BiAlSCl4 (I-4): calculated and measured properties

Volume
- calculated, r2SCAN+rVV10: 27.3 Å³/atom
- measured: 27.54 Å³/atom (diffraction)